r2SCAN gives Zr2CrS4 (C2/m) a largest atomic moment of 3.32 μB, a magnetisation of 0.00 T, a size of the spin polarisation at Fermi level of 0.00 % and a lead of parallel spins over the best other order of -41 meV per magnetic atom. r2SCAN+U+rVV10 gives SrCuO2 (Cmcm) a largest atomic moment of 0.58 μB, a magnetisation of 0.00 T and a lead of parallel spins over the best other order of -159 meV per magnetic atom. r2SCAN predicts that Sc2CoGe2 (C2/m) has a largest atomic moment of 0.98 μB, a magnetisation of 0.00 T, a size of the spin polarisation at Fermi level of 0.00 % and a lead of parallel spins over the best other order of -7 meV per magnetic atom. r2SCAN predicts that AlCoFe6 (R-3m) has a largest atomic moment of 2.83 μB, a magnetisation of 2.11 T, a size of the spin polarisation at Fermi level of 34 % and a lead of parallel spins over the best other order of 163 meV per magnetic atom. r2SCAN+U predicts that stoiberite (V2Cu5O10) has a largest atomic moment of 0.70 μB, a magnetisation of 0.00 T and a lead of parallel spins over the best other order of -9 meV per magnetic atom. HSE06 predicts that Li2RuO3 (C2/m) has a largest atomic moment of 1.23 μB and a magnetisation of 0.43 T. r2SCAN+rVV10 predicts that MnZn4Te4Se (I-4) has a largest atomic moment of 4.34 μB, a magnetisation of 0.00 T and a lead of parallel spins over the best other order of -5 meV per magnetic atom. r2SCAN gives ZrTiCr4 (P-3m1) a largest atomic moment of 1.87 μB, a magnetisation of 0.00 T, a size of the spin polarisation at Fermi level of 0.00 % and a lead of parallel spins over the best other order of -12 meV per magnetic atom. r2SCAN predicts that FeBeB (Cmcm) has a largest atomic moment of 1.57 μB, a magnetisation of 0.00 T, a size of the spin polarisation at Fermi level of 0.00 % and a lead of parallel spins over the best other order of -31 meV per magnetic atom. r2SCAN gives MnSnO3 (R3c) a largest atomic moment of 4.11 μB, a magnetisation of 0.00 T and a lead of parallel spins over the best other order of -32 meV per magnetic atom. r2SCAN gives NiLiO2 (C2/m) (remark: the magnetic order is undecided) a largest atomic moment of 0.84 μB, a magnetisation of 0.35 T, a size of the spin polarisation at Fermi level of 100 % and a lead of parallel spins over the best other order of 1 meV per magnetic atom. HSE06 predicts that Zn2GaCr3Se8 (R-3m) has a largest atomic moment of 3.00 μB, a magnetisation of 0.00 T and a lead of parallel spins over the best other order of -9 meV per magnetic atom. r2SCAN+U gives V3TiO9 (Cc) (remark: the magnetic order is undecided) a largest atomic moment of 0.57 μB, a magnetisation of 0.06 T and a lead of parallel spins over the best other order of 1 meV per magnetic atom. r2SCAN gives NiSr6 (Cmcm) a largest atomic moment of 0.34 μB, a magnetisation of 0.00 T, a size of the spin polarisation at Fermi level of 0.00 % and a lead of parallel spins over the best other order of -43 meV per magnetic atom. r2SCAN gives AgCrS2 (R3m) a largest atomic moment of 2.76 μB, a magnetisation of 0.00 T and a lead of parallel spins over the best other order of -3 meV per magnetic atom. In experiments on it, the ordered moment is 2.66 μB (for Cr, at 1.5 K, by neutron diffraction, on a powder). r2SCAN+U gives Cr2Ag5F12 (C2/m) a largest atomic moment of 2.37 μB, a magnetisation of 0.00 T and a lead of parallel spins over the best other order of -5 meV per magnetic atom. r2SCAN+U gives Cr2F5 (C2/c) a largest atomic moment of 3.06 μB, a magnetisation of 0.00 T and a lead of parallel spins over the best other order of -9 meV per magnetic atom. As measured, it has an ordered moment of 3.59 μB (for Cr, the larger of two sites', assigned to Cr²⁺, at 2 K, by neutron diffraction, on a powder). r2SCAN gives FeNiSb4 (P21/c) a largest atomic moment of 1.53 μB, a magnetisation of 0.00 T, a size of the spin polarisation at Fermi level of 0.00 % and a lead of parallel spins over the best other order of -62 meV per magnetic atom. OFR2 gives Fe6GeSi (P4/mmm) a largest atomic moment of 2.61 μB, a magnetisation of 1.37 T, a size of the spin polarisation at Fermi level of 22 % and a lead of parallel spins over the best other order of 114 meV per magnetic atom. r2SCAN predicts that K2NiF4-type CoK2F4 has a largest atomic moment of 2.58 μB, a magnetisation of 0.00 T and a lead of parallel spins over the best other order of -57 meV per magnetic atom. r2SCAN+U gives V11NiO18 (P1) (remark: the magnetic order is undecided) a largest atomic moment of 1.63 μB, a magnetisation of 0.73 T, a size of the spin polarisation at Fermi level of 100 % and a lead of parallel spins over the best other order of -9 meV per magnetic atom. r2SCAN+U gives KCrF3 (C2/m) a largest atomic moment of 3.11 μB, a magnetisation of 0.00 T and a lead of parallel spins over the best other order of -2 meV per magnetic atom. In experiments on KCrF3 (C2/m), the ordered moment is 3.34 μB (monoclinic perovskite (I112/m), for Cr, 10 K, neutron powder diffraction). r2SCAN predicts that Ni5Ca (P6/mmm) has a largest atomic moment of 0.62 μB, a magnetisation of 0.38 T, a size of the spin polarisation at Fermi level of 69 % and a lead of parallel spins over the best other order of 30 meV per magnetic atom. r2SCAN gives Co9Se8 (Fm-3m) (remark: the magnetic order is undecided) a largest atomic moment of 1.28 μB, a magnetisation of 0.02 T and a size of the spin polarisation at Fermi level of 18 %.